Calculated properties

Fe5Co4Pd in P4/m, No. 83 / RPBE / density of states within about 0.2 eV of the Fermi level 0.901 states/eV per atom / spin polarisation near the Fermi level -70.98 % / largest spin moment on one atom 2.711 μB
Ga3Al3As5Sb in P3m1, No. 156 / SevenNet-l3i5 (machine-learned potential) / formation energy -0.36 eV/atom
beta-Si3N4 in P63/m / HSE06 / computed smallest direct gap 6.023 eV; vs experimental value: Si3N4 (Fd-3m): band gap = 5.05 eV
PbSi2C3 in P63mc / LDA / mean electron effective mass 0.59 m_e
YScGaN3 in P3m1, No. 156, -3.6% biaxial strain in the (0001) plane, other dimensions held / SevenNet-l3i5 (machine-learned potential) / energy relative to the unstrained cell 45.06 meV/atom / mean in-plane stress, positive in tension -17.51 GPa
MnFe4B2Si in I4/mcm, No. 140 / PBE / largest spin moment on one atom 2.150 μB
ordered Sn0.5Ge0.25Si0.25 in R3m, No. 160 / r2SCAN+D3(BJ) / density of states within about 0.2 eV of the Fermi level 0.135 states/eV per atom
BaPbTi2O6 in P4/mmm, No. 123 / PBEsol (remark: without LO-TO splitting) / highest zone-center phonon frequency 686 cm-1
Ga2BP3 in P3m1 / LDA+SOC / mean electron effective mass 0.38 m_e
Sc4In3N7 in Cm / PBE / computed smallest direct gap 1.786 eV
In5P3As2 in R3m / PBE (remark: doubtful: it includes the strain energy of another functional's geometry) / formation energy -0.21 eV/atom
WN in P63/mmc / SevenNet-0 (machine-learned potential) / bulk modulus 403 GPa; vs experimental value: WN (P-6m2): bulk modulus = 342 GPa (powder, hydrostatic volume compression)
ordered Nb0.5Ta0.5TiGe2 in Pmmm, No. 47, at 16 GPa / r2SCAN / lattice constant a 3.543 Å / lattice constant b 4.540 Å / lattice constant c 7.428 Å / density 9.173 g/cm³ / mean distance to the nearest neighbour 2.545 Å / mean distance from the Ge site to its 12 nearest neighbours 2.793 Å
ZrMoN2 in P-6m2 / PBEsol / density of states within about 0.2 eV of the Fermi level 0.522 states/eV per atom / mean Fermi velocity 2.689 10⁵ m/s
ordered Sn0.5Ge0.25Si0.25O2 in Cmm2, No. 35 / PBE / computed band gap 1.71 eV
WRu in P-6m2, No. 187 / r2SCAN (remark: without LO-TO splitting) / highest zone-center phonon frequency 158 cm-1
TaNi3Cu3Ga in Pmmm, No. 47 / optB88-vdW / density of states within about 0.2 eV of the Fermi level 0.950 states/eV per atom
BaMnSb2 in I4/mmm, No. 139, at 1 GPa / PBEsol / lattice constant a 4.354 Å / lattice constant c 23.82 Å / density 6.411 g/cm³ / mean distance to the nearest neighbour 2.982 Å / shortest distance from Sb to its first shell of neighbours 2.676 Å / longest distance from Sb to its first shell of neighbours 3.079 Å; vs experimental value: BaMnSb2 (D023, I4/mmm) at ambient pressure: a = 4.53, c = 24.34 Å
Y2PbZrO6 in R32, No. 155 / PBE / computed band gap 1.93 eV
MnB2 in P6/mmm, No. 191 / AM05 (remark: not the ground state) / net magnetic moment 0.60 μB/atom; vs experimental value: saturation moment per atom = 0.0833 μB (AlB2 type, bulk magnetic measurements)
ReSSe, two-dimensional crystal, on the lattice of WSSe / LDA / computed band gap 0.00 eV
InGaTe2 in I4/mcm, +1.6% uniaxial strain along [001] / PBE / volume 31.2 Å³/atom
SnO, two-dimensional crystal, +1% uniaxial strain in its plane, at right angles to a shortest lattice vector / PBEsol / hole mass (harmonic mean over directions) 0.909 m_e / energy relative to the unstrained cell -0.096 meV/atom / uniaxial stress, positive in tension 0.065 N/m
ordered Ga0.5Al0.5P in R3m, No. 160 / PBEsol / volume 20.6 Å³/atom